{"formula": "orthorhombic In4P3Sb", "sg": "Amm2", "case": "+0.75% biaxial strain in the (100) plane", "xc": "DFT (PBEsol)", "remark": "without LO-TO splitting", "highest phonon wavenumber at q = 0 (without LO–TO splitting) [cm⁻¹]": 300}
{"formula": "trigonal PtCu2", "sg": "P-3m1", "xc": "DFT (r2SCAN)", "volume per atom [Å3/atom]": 13.0}
{"formula": "monoclinic Mg2SiGeO6", "sg": "C2/m", "xc": "MACE-MPA-0+D3(BJ) (machine-learned potential)", "aggregate shear-wave velocity V_S [km/s]": 4.494, "elastic Debye temperature θ_D [K]": 725.7}
{"formula": "TaHfInC", "sg": "P-6m2", "case": "on the lattice of TaNbInC", "xc": "HSE03", "density of states within about 0.2 eV of the Fermi energy [states/eV per atom]": 0.263}
{"formula": "Sc2Ni2Si", "sg": "Immm", "xc": "PET-OMat-S (machine-learned potential)", "bulk modulus K [GPa]": 118}
{"formula": "orthorhombic YSF", "sg": "Pnma", "xc": "HISS", "volume per atom [Å3/atom]": 20.5, "measured": "YSF (P63/mmc): volume 19.88 Å³/atom (diffraction)"}
{"formula": "Zr2Nb2VN5", "sg": "P3m1", "xc": "WC", "computed band gap E_g [eV]": 0.00}
{"formula": "orthorhombic TiZrW2N4", "sg": "Amm2", "xc": "DFT (r2SCAN)", "enthalpy of formation [eV atom⁻¹]": -1.10}
{"formula": "Ba4SnSiO8", "sg": "Pm", "xc": "OFR2", "volume per atom [Å3/atom]": 18.0}
{"formula": "Pd2Ag3", "sg": "C2/m", "xc": "EAM (force field)", "bulk modulus K [GPa]": 132}
{"formula": "tetragonal LaPtSi3", "sg": "I4mm", "case": "on the lattice of LaPtGe3", "xc": "DFT (PBEsol)", "density of states within about 0.2 eV of the Fermi energy [states/eV per atom]": 0.300}
{"formula": "K2BaSrSb2", "sg": "P-4m2", "xc": "hybrid DFT (HSE06)", "computed E_g (direct) [eV]": 1.832, "reciprocal of the direction-averaged inverse hole effective mass [mₑ]": 1.143}
{"formula": "hexagonal SrHgSn", "sg": "P63mc", "case": "+1% uniaxial strain along [0001]", "xc": "PET-MAD-S 1.6 (machine-learned potential)", "volume per atom [Å3/atom]": 29.4}
{"formula": "NaBaAs", "sg": "F-43m", "xc": "DFT (PBEsol)", "largest normal-mode wavenumber at the simulation cell's Brillouin-zone center [cm⁻¹]": 161.7}
{"formula": "orthorhombic VS", "sg": "Pnma", "case": "+1% biaxial strain in the (001) plane, other dimensions held", "xc": "DFT (r2SCAN)", "computed band gap E_g [eV]": 0.00}
{"formula": "rhombohedral KScIn2Br6", "sg": "R3", "xc": "hybrid DFT (HSE06)", "bulk modulus K [GPa]": 12}